crystal	symmetry	method	result	experimental value
PbGeSi	Cm	r2SCAN	density 6.286 g/cm³; mean distance to the nearest neighbour 2.493 Å; lattice constant a 14.02 Å; lattice constant b 4.232 Å; lattice constant c 12.15 Å; β of the conventional cell 115.5 °	-
NiCu11Co2Pt2	I4/mmm	PBE	density 10.67 g/cm³; mean distance to the nearest neighbour 2.550 Å; lattice constant a 5.194 Å; lattice constant c 14.61 Å; mean distance from Ni to its 12 nearest neighbours 2.554 Å; mean distance from Cu to its 12 nearest neighbours 2.596 Å	-
Ga2Pt3Pd3	Fmmm	PBE	density 14.27 g/cm³; mean distance to the nearest neighbour 2.773 Å; lattice constant a 7.828 Å; lattice constant b 7.861 Å; lattice constant c 7.898 Å; mean distance from Pt to its 12 nearest neighbours 2.780 Å	-
Co3Cd2MgO6	Cm	PBE	density 5.404 g/cm³; mean distance to the nearest neighbour 2.002 Å; lattice constant a 12.21 Å; lattice constant b 3.361 Å; lattice constant c 8.080 Å; β of the conventional cell 104.6 °	-
ordered SnSi0.5Ge2.5Pb	C2	PBEsol	density 6.194 g/cm³; mean distance to the nearest neighbour 2.543 Å; lattice constant a 13.53 Å; lattice constant b 6.080 Å; lattice constant c 9.576 Å; β of the conventional cell 134.8 °	-
ordered Sn0.125Si0.375Ge0.5	P-43m	LDA	density 4.565 g/cm³; mean distance to the nearest neighbour 2.427 Å; lattice constant a 5.641 Å; mean distance from Si to its 4 nearest neighbours 2.409 Å; mean distance from Sn to its 4 nearest neighbours 2.550 Å	-
ordered GeTe0.5S0.5	Pm	PBE	density 4.795 g/cm³; mean distance to the nearest neighbour 2.560 Å; mean distance from Te to its 3 nearest neighbours 2.835 Å; mean distance from S to its 3 nearest neighbours 2.511 Å	-
D03 V3Al	-	PBEsol	density 5.563 g/cm³; mean distance to the nearest neighbour 2.593 Å; lattice constant a 5.988 Å; mean distance from V to its 8 nearest neighbours 2.593 Å	a = 6.144 Å (D03 (pseudo-Heusler), synchrotron x-ray diffraction)
ordered In0.5Al0.5P0.5As0.5	C2	PBEsol	density 4.281 g/cm³; mean distance to the nearest neighbour 2.446 Å; mean distance from Al to its 4 nearest neighbours 2.430 Å	-
Zn3Ba3As2TeO14	P321	PBE	density 5.091 g/cm³; mean distance to the nearest neighbour 1.938 Å; lattice constant a 8.794 Å; lattice constant c 5.404 Å; mean distance from As to its 4 nearest neighbours 1.726 Å	-
ordered Rb0.75Na0.25O3	I-42m	PBE	density 2.633 g/cm³; mean distance to the nearest neighbour 1.747 Å; lattice constant a 9.008 Å; lattice constant c 7.327 Å; mean distance from Na to its 8 nearest neighbours 2.642 Å; mean distance from Rb to its 8 nearest neighbours 3.053 Å	-
ordered Hf0.25Zr0.75SeS	C2	r2SCAN	density 4.902 g/cm³; mean distance to the nearest neighbour 2.527 Å; lattice constant a 7.359 Å; lattice constant b 11.21 Å; lattice constant c 7.359 Å; β of the conventional cell 90.05 °	-
TiCo5In2N2	I4/mmm	PBEsol	density 8.662 g/cm³; mean distance to the nearest neighbour 2.078 Å; lattice constant a 5.462 Å; lattice constant c 7.712 Å; mean distance from Ti to its 2 nearest neighbours 1.987 Å; mean distance from Co to its 2 nearest neighbours 1.920 Å	-
ordered In0.75Ga0.25P	P-43m	PBE	density 4.474 g/cm³; mean distance to the nearest neighbour 2.477 Å; lattice constant a 5.845 Å; mean distance from In to its 4 nearest neighbours 2.570 Å; mean distance from Ga to its 4 nearest neighbours 2.421 Å	-
Sn3Si	P-4m2	PBEsol	density 5.192 g/cm³; mean distance to the nearest neighbour 2.676 Å; mean distance from Si to its 4 nearest neighbours 2.638 Å; mean distance from Sn to its 4 nearest neighbours 2.740 Å	-
ordered Cs0.5Rb0.5AsO2	Pmc2_1	r2SCAN	density 4.207 g/cm³; mean distance to the nearest neighbour 2.041 Å; lattice constant a 5.551 Å; lattice constant b 7.635 Å; lattice constant c 8.052 Å; mean distance from Rb to its 8 nearest neighbours 3.136 Å	-
NaLiH2	P4/mmm	PBE	density 1.169 g/cm³; mean distance to the nearest neighbour 2.241 Å; mean distance from Na to its 6 nearest neighbours 2.247 Å; mean distance from Li to its 6 nearest neighbours 2.247 Å	-
Cd3Nb2Sb2P2	Cmm2	r2SCAN	density 6.085 g/cm³; mean distance to the nearest neighbour 2.545 Å; lattice constant a 8.268 Å; lattice constant b 8.968 Å; lattice constant c 6.098 Å; mean distance from P to its 5 nearest neighbours 2.521 Å	-
ordered Mg0.75Zn0.25GeO3	C2	PBE	density 4.537 g/cm³; mean distance to the nearest neighbour 1.822 Å; lattice constant a 9.747 Å; lattice constant b 9.079 Å; lattice constant c 5.232 Å; β of the conventional cell 101.0 °	-
GaInAlAs3	Cc	PBEsol	density 4.922 g/cm³; mean distance to the nearest neighbour 2.483 Å; lattice constant a 7.115 Å; lattice constant b 12.34 Å; lattice constant c 7.115 Å; β of the conventional cell 109.5 °	-
PbSnO2	P4mm	PBE+D3(BJ)	density 7.946 g/cm³; mean distance to the nearest neighbour 2.255 Å; mean distance from Pb to its 4 nearest neighbours 2.362 Å; mean distance from Sn to its 4 nearest neighbours 2.219 Å	-
GaB5Sb6	Cm	r2SCAN	density 6.017 g/cm³; mean distance to the nearest neighbour 2.300 Å; lattice constant a 14.22 Å; lattice constant b 3.786 Å; lattice constant c 9.108 Å; β of the conventional cell 105.9 °	-
ordered Sn0.375Ge0.625	P-43m	PBE	density 5.247 g/cm³; mean distance to the nearest neighbour 2.597 Å; lattice constant a 6.106 Å; mean distance from Sn to its 4 nearest neighbours 2.677 Å; mean distance from Ge to its 4 nearest neighbours 2.626 Å	-
NbTiO4	Pc	PBEsol	density 5.125 g/cm³; mean distance to the nearest neighbour 1.983 Å; lattice constant a 5.571 Å; lattice constant b 4.723 Å; lattice constant c 5.589 Å; β of the conventional cell 115.6 °	-